DFT results

At the GGA-PBE level, wurtzite ZnS [P6_3mc] shows a bulk modulus of 70 GPa. Experiment gives it a bulk modulus of 76 GPa (single crystal).

At the r²SCAN level, Sc2GaAlO6 [P-6m2] (-2.25% uniaxial strain along [1-100]) shows a hole mass (harmonic mean over directions) of 1.229 m_e, an energy relative to the unstrained cell of 3.952 meV/atom and a uniaxial stress, positive in tension of -5.228 GPa.

According to r²SCAN, delta-AuSn [P6_3/mmc] (strained +1.5% in shear between [0001] and [11-20]) has a density of states within about 0.2 eV of the Fermi level of 0.309 states/eV per atom, a mean Fermi velocity of 11.83 10⁵ m/s, an energy relative to the unstrained cell of 0.378 meV/atom and a shear stress of 0.365 GPa.

According to GGA-PBEsol, Ga5P2As3 [R3m] (-1.5% biaxial strain in the (0001) plane) has a strain normal to the (0001) plane of 0.702 %.

At the PET-OMat-S (machine-learned potential) level, tetragonal ScHf2TaO8 [I-4] (+3% equibiaxial strain in (001)) shows a volume of 11.7 Å³/atom.

According to PBEsol+SOC, an isolated sheet of CuSe has a density of states within about 0.2 eV of the Fermi level of 0.735 states/eV per atom.

According to MEAM (force field), tetragonal Mn2Co3Ni3 [P-4m2] has an elastic constant C44 of 87.48 GPa, a Poisson's ratio (Hill average) of 0.325, a longitudinal speed of sound in a polycrystal of 5.716 km/s, a transverse speed of sound in a polycrystal of 2.909 km/s and an elastic Debye temperature of 433.0 K.

According to PET-MAD-S 1.6 (machine-learned potential), trigonal Al2ScN3 [P3m1] (+3% [1-100] uniaxial strain) has a volume of 11.9 Å³/atom.

According to r2SCAN0, monoclinic Li2TaSbO6 [C2/m] has a calculated band gap of 6.18 eV.

According to GGA-PBE, hexagonal Er2Ni12As7 [P-6] has an energy of formation of -0.53 eV/atom.

At the revPBE level, tetragonal VMoSe5 [I4mm] shows a density of states within about 0.2 eV of the Fermi level of 0.677 states/eV per atom.

According to PET-OMat-S (machine-learned potential), Mg3Mn4O7 [Immm] (-3.6% biaxial strain in the (100) plane) has a volume of 10.3 Å³/atom.